## Cs2Sr9Te9 (I4/mmm), no spin
r2SCAN+rVV10 results
average volume per atom: 43.2 Å³ per atom

## cubic LiSiB (F-43m)
r2SCAN results
average volume per atom: 11.1 Å³ per atom

## orthorhombic Na2P3 (Fmmm)
r2SCAN+rVV10 results
average volume per atom: 21.5 Å³ per atom

## monoclinic GeAs2Te4 (C2/m)
vdW-DF3-opt2 results
average volume per atom: 28.3 Å³ per atom

## orthorhombic PdP2O6 (Pmna)
r2SCAN results
average volume per atom: 13.6 Å³ per atom
lab value: volume 13.41 Å³/atom (diffraction)

## VMn2Zn (Fm-3m)
r2SCAN results
average volume per atom: 13.9 Å³ per atom

## CsBaCl3 (Imma)
r2SCAN+rVV10 results
average volume per atom: 39.3 Å³ per atom

## CoZnGe (Pnma)
r2SCAN results
average volume per atom: 13.6 Å³ per atom